Calculations on the (001) surface of galena (PbS) (Fm-3m) (14.7 Å film) with DFT (PBEsol) yield an IP of 4.31 eV. Measurements on PbS (Fm-3m) find an ionisation energy of 5 eV (photoemission threshold).

Calculations on a (110)-oriented cubic InN surface (14.3 Å thick) with DFT (PBE) yield an IP of 5.17 eV.

Calculations on a (110) slab of sphalerite (ZnS) (7.7 Å thick) with PBEsol+D3 yield an IP of 6.18 eV. In the lab, it shows an ionisation energy of 7.5 eV ((110) face, photoemission).

Calculations on a (110)-oriented ordered Sc$_{0.6}$In$_{0.2}$Al$_{0.2}$N surface (#107) (8.9 Å thick) with MS2 yield an IP of 3.88 eV.

With DFT (PBEsol), we obtain for a neutral tellurium vacancy (V$_{Te}$) (next to 3 Bi) in a sheet of MnBi$_{2}$Te$_{4}$ (simulation box of 28 atoms) (remark: doubtful) an IP of 4.48 eV.

With HSEsol, we obtain for a slab cut parallel to the (110) plane of ordered Sc$_{0.5}$Al$_{0.5}$N (approximately 8 Å thick, {100} in cubic notation, with gallium replacing the outermost scandium) an IP of 5.52 eV.

With DFT (PBE), we obtain for a neutral Sn vacancy (next to 5 S and 1 Se) in a sheet of TiSn3S7Se (36-atom cell) (remark: doubtful) an IP of 5.87 eV.

Calculations on the (100) surface of TlGaSeTe (P4/mbm) (8.5 Å film) with HSE06@PBE yield an IP of 5.82 eV.

With DFT (PBE), we obtain for a slab cut parallel to the (11-20) plane of NaBiS$_{2}$ (~8 Å thick ({110} of the parent cubic lattice)) an IP of 4.75 eV.

With LAK, we obtain for a (110)-oriented rock-salt LiCl surface (#225) (19.7 Å thick) an IP of 7.15 eV.

With DFT-LDA, we obtain for a two-dimensional crystal of PtPdS$_{4}$ (#10) (2L) an IP of 5.64 eV.

Calculations on the (11-20) surface of In2CO (P3m1) (7.4 Å film) with DFT (PBE) yield an IP of 4.90 eV.

With AM05, we obtain for a (11-20)-oriented ordered In$_{0.5}$Ga$_{0.5}$As$_{0.5}$Sb$_{0.5}$ surface (#156) (4.3 Å thick) an IP of 5.06 eV.

With PBEsol+D3(BJ), we obtain for a (110)-oriented InP surface (16.6 Å thick) an IP of 5.18 eV. Experimentally, it has an ionisation energy of 5.85 eV ((110) face, photoemission).

With DFT (PBE), we obtain for the (100) surface of Rb2CdCl4 (I4/mmm) (5.2 Å film) an IP of 6.45 eV.

With PBE+D3, we obtain for a two-dimensional crystal of InTe (#187) (3L) an IP of 4.81 eV.

With DFT (PBE), we obtain for a (100)-oriented Al$_{3}$N$_{2}$As surface (#44) (9.9 Å thick) an IP of 5.16 eV.

With DFT (PBE), we obtain for a (010)-oriented Hg$_{2}$ZnTe$_{3}$ surface (#44) (20.6 Å thick) an IP of 4.99 eV.

With PBE+D3, we obtain for a sheet of Sb2Te3 (R-3m) (1 layer) an IP of 4.94 eV.

With PBE+D3(BJ), we obtain for a (11-20)-oriented ordered Cd$_{0.25}$Zn$_{0.75}$S surface (#156) (5.9 Å thick) an IP of 6.01 eV.

Calculations on the (11-20) surface of HgZnS2 (P3m1) (6.0 Å film) with HSE06@PBE yield an IP of 6.71 eV.

With DFT (PBE), we obtain for the (010) surface of BaCa2F6 (Immm) (8.7 Å film) an IP of 7.13 eV.

Calculations on a (100)-oriented ordered Si$_{0.5}$Ge$_{0.5}$ surface (#51) (5.9 Å thick hydrogen-passivated film) with DFT (PBE) yield an IP of 4.76 eV.

Calculations on a two-dimensional crystal of ordered InSe$_{0.5}$S$_{0.5}$ (#160) (3L) with DFT (PBE) (remark: doubtful) yield an IP of 5.95 eV.

With PBE0@PBE, we obtain for a (110)-oriented zinc-blende GaN surface (9.6 Å thick) an IP of 7.04 eV. Measurements on GaN (P63mc) find an ionisation energy of 7.5 eV (p-type; sum of electron affinity and band gap).

Calculations on a sheet of GeSb2Se4 with rev-vdW-DF2 (remark: doubtful) yield an IP of 5.81 eV.

With DFT (PBEsol), we obtain for a (001)-oriented cristobalite-type GeO$_{2}$ surface (#92) (5.5 Å thick) an IP of 8.17 eV.

Calculations on a sheet of r-BN (R3m) (1 layer) with HSE06 hybrid DFT yield an IP of 6.64 eV.

Calculations on a two-dimensional crystal of InB$_{2}$N$_{3}$ (#167) (1L nanosheet) with PBE+D2 yield an IP of 5.22 eV.

With r2SCAN+D4, we obtain for a (001)-oriented PdF2-type MgF$_{2}$ surface (10.0 Å thick) an IP of 8.69 eV.

Calculations on a (111)-oriented Ge surface (6.5 Å thick hydrogen-passivated film) with DFT (PBEsol) yield an IP of 4.61 eV.

Calculations on a (100)-oriented laurionite-type HPbOBr surface (10.9 Å thick) with DFT (PBEsol) yield an IP of 6.54 eV.